Simulation summary

PtNiCu2Al6 (Cm) | PET-OMat-S (machine-learned potential) | shear modulus (Hill average) 69.97 GPa | Young's modulus (Hill average) 175.8 GPa | Poisson's ratio (Hill average) 0.256 | longitudinal speed of sound in a polycrystal 5.960 km/s | transverse speed of sound in a polycrystal 3.413 km/s | elastic Debye temperature 457.7 K
Ta3W2Ru (P4/mmm), (110) surface, 9.0 Å film | r2SCAN+SOC (remark: doubtful: it includes the strain energy of another functional's geometry) | surface energy 3.08 J/m2
Hf2V3Fe (P63/mmc), (10-10) surface, 4.4 Å film | PBEsol | work function 3.66 eV
SrNi2Ge2 (I4/mmm), (101) surface, 3.8 Å film | HISS (remark: doubtful: it includes the strain energy of another functional's geometry) | surface energy 1.00 J/m2
ordered Mg0.2Cd0.8S(11-20) surface (R3m), 8.2 Å thick film | HSE06 | electron affinity 3.78 eV
ordered In0.5Al0.5As (P3m1), Si incorporated on the Al sublattice, substituted fraction x = 1/9 | HSE06 (remark: doubtful) | substitution energy 2.30 eV
YGaAl6N8 (P-42m), neutral missing N atom (next to 3 Al and 1 Ga), 32-atom supercell | OFR2 (remark: doubtful: the moment doesn't fit the electron count, so bands are partly filled on this k-mesh) | net spin moment of the cell 0.787 μB | largest spin moment on one atom 0.074 μB
LaPdGe2, (001) surface slab, thickness: approx. 9 Å | r²SCAN | calculated band gap 0.00 eV
Hf3TaNb2C6 (C2/m) | PET-MAD-S 1.6 (machine-learned potential) | shear modulus (Hill average) 172.2 GPa | Young's modulus (Hill average) 420.3 GPa | Poisson's ratio (Hill average) 0.221 | longitudinal speed of sound in a polycrystal 6.464 km/s | transverse speed of sound in a polycrystal 3.869 km/s | elastic Debye temperature 561.1 K
Cs2SnZn2Te4 (C2/m) | r2SCAN+SOC (remark: doubtful: it includes the strain energy of another functional's geometry) | formation energy -0.77 eV/atom
orthorhombic tungsten monophosphide, Cd incorporated on the W sublattice, substituted fraction x = 1/16 | optB88-vdW (remark: doubtful: it includes the strain energy of another functional's geometry) | substitution energy 2.18 eV
Rb2CaBr4 (C2/m), (010) surface, 10.8 Å film | HSE06 | calculated band gap 4.81 eV
Sr2V2O7 (C2/m), Nb substituting for V, 1 in 6 | r²SCAN | calculated widest gap near the Fermi level 3.768 eV | calculated gap between filled and empty levels 3.768 eV; vs measured: undoped Sr2V2O7 (P-1): band gap 2.97 eV (powder, UV-visible absorption edge)
Zr5C3Sn2 (C2/m), N incorporated on the C sublattice (site 2 of 2), substituted fraction x = 1/9 | PET-OMat-S (machine-learned potential) | substitution energy -1.63 eV
BaMg6Sn2 (P4/mmm), neutral missing Sn atom, 36-atom cell, chemical potentials of the pure elements | PET-OMAD-S (machine-learned potential) | formation energy 1.38 eV
FrLiMgTe2 (I-4m2), neutral missing Li atom, 25-atom supercell | DD-r2SCANH | calculated widest gap near the Fermi level 3.145 eV | calculated gap between filled and empty levels 0.528 eV | net spin moment of the cell 1 μB | largest spin moment on one atom 0.142 μB